(302) CaCo2O4 surface in Pnma, orthorhombic, treated as non-magnetic | r²SCAN | surface formation energy 2.07 J m-2
Cl8In2Mn3 in R-3m, rhombohedral | r2SCAN+U+rVV10 | E_f -1.39 eV/atom
stannite Cu2CdSnSe4 in I-42m, (001) surface | r²SCAN | surface formation energy 0.27 J m-2
AlS (aluminum monosulfide) in P63/mmc, hexagonal, (0001) slab | r2SCAN+rVV10 | surface formation energy 0.12 J m-2
K2SrCdSb2 in Pmc21 | r2SCAN+rVV10 | E_f -0.79 eV/atom
Ag3Ga2InTe6 in I-4, tetragonal | HSE06+D3 | calculated minimum vertical gap between the valence and conduction bands 1.31 eV | calculated band gap with SOC 1.08 eV | mass density 6.15 g/cc | decomposition energy (negative if stable) 1 meV/atom
Rb2Se5Ti2 in C2/c, monoclinic | r2SCAN+rVV10 | calculated band gap 1.17 eV
CuIn3 in P21/m, (101) surface | r²SCAN | work function Φ 3.99 eV
K2NiF4-type Ba2O4Zr | r2SCAN+rVV10 | net spin moment 0.00 μ_B/atom
BeO2Zn in Pna21, orthorhombic | HSE06 with spin-orbit coupling where it matters, at 300 K | electron density-of-states effective mass (HSE06) 0.40 mₑ
CoSc2Zr in Pnma, orthorhombic | GGA-PBEsol | shear modulus G 31 GPa | Young's modulus of elasticity 82 GPa
HgO8Re2 in P-3m1, trigonal | G₀W₀@r2SCAN | calculated G0W0 band gap 5.66 eV
CoNi8O16Zn7 in R-3m, rhombohedral | r2SCAN+U | K0 203 GPa
Cu7O48VY24 in P1, triclinic | r2SCAN+U | K0 149 GPa
Ba6Ni5O15 in R32, rhombohedral | r²SCAN (remark: the magnetic order is undecided) | largest local moment 1.62 μ_B | saturation magnetization 0.06 T | ferromagnetic stabilization energy relative to the lowest competing magnetic order 0.0 meV per magnetic atom
TlBiS2 (thallium bismuth sulfide) in R-3m, rhombohedral | HSEsol | calculated minimum vertical gap between the valence and conduction bands 0.69 eV | mass density 7.56 g/cc | decomposition energy (negative if stable) -16 meV/atom; vs measured: band gap 0.4 eV
NbO2F in Cc | r²SCAN | atomic volume 14.8 A^3/atom
(50-1) Co2Fe8Ga surface in C2/m, monoclinic | r²SCAN | surface formation energy 2.47 J m-2
In31O32Ti in I4mm, tetragonal | r²SCAN | shear modulus G 26 GPa | Young's modulus of elasticity 70 GPa
Ag5Zn8 in I-43m, cubic | r²SCAN | E_f -0.03 eV/atom; vs measured: formation enthalpy -103 kJ/mol, or -0.0824 eV/atom (298 K)
SrHf(PO4)2 in C2/m | r²SCAN | K0 68 GPa
Sm3Pt8Ge3 in C2/m, (20-1) surface | the study of adsorption in BEEF-vdW (on RPBE's structures) | BEEF-vdW ensemble uncertainty in the O adsorption energy 0.37 eV | σ(E_ads) of CO from the BEEF-vdW ensemble 0.11 eV | Bayesian error estimate (BEEF-vdW) for the difference in oxygen and CO adsorption energies 0.41 eV
Hf4GaN2 in Cmcm | r²SCAN | degree of elongation of the equilibrium particle shape 1.09 | flatness of the Wulff construction 1.03 | dominant facet family's share of the equilibrium crystal shape (ECS) area 45 % | area-weighted mean surface energy from the Wulff construction 1.93 J m-2 | 5 nm particle formation energy -1.068 eV/atom | sphericity of the Wulff shape 0.91
MgSnZr6 in P-6m2, hexagonal | r²SCAN | mass density 6.39 g/cc | decomposition energy (negative if stable) 23 meV/atom | cohesive energy 5.08 eV/atom | DOS at EF 0.44 per eV per atom
(103) AlHg2LiSe4 surface in I-4, tetragonal | r2SCAN+rVV10 | surface formation energy 0.51 J m-2
zincblende cobalt(II) oxide | r²SCAN | degree of elongation of the equilibrium particle shape 1 | flatness of the Wulff construction 1 | dominant facet family's share of the equilibrium crystal shape (ECS) area 100 % | area-weighted mean surface energy from the Wulff construction 1.098 J m-2 | 5 nm particle formation energy -1.015 eV/atom | sphericity of the Wulff shape 0.90
Cd2AuAlSe4 in I-42m | r2SCAN+rVV10 | E_f -0.63 eV/atom
Sr6YCr(BO3)6 in R-3, (11-20) surface | the study of adsorption in HSE06 (starting from r2SCAN's structures) | E_ads of OH (HSE06) 0.86 eV
K2S2SeSi in C2/m, monoclinic | r2SCAN+rVV10 | net spin moment 0.00 μ_B/atom
AgGaGeSe4 in I-4, tetragonal | HSE | calculated minimum vertical gap between the valence and conduction bands 2.22 eV | calculated band gap with SOC 2.09 eV; vs measured: Ag0.5Ga0.5Ge0.5Se2 (alloy, I-42d): band gap 2.01 eV (UV-Vis diffuse reflectance); AgGaGeSe4 (tetragonal): band gap 2.27 eV
BiO2 (bismuth dioxide) in C2/c, monoclinic, (100) slab, atoms: as cut, against: InP | band alignment in G0W0 (on r2SCAN's bands) | E_vac − E_VBM at the G0W0 level 4.32 eV | electron affinity χ at the G_0W_0 level 2.18 eV | conduction-band discontinuity ΔEC with respect to InP (one-shot GW) 2.36 eV | G0W0 valence band offset (hole barrier) from InP -1.66 eV | minimum carrier injection barrier from InP in G0W0 -1.66 eV
MnTi3Se6 in R-3 | HSE | calculated minimum vertical gap between the valence and conduction bands 0.85 eV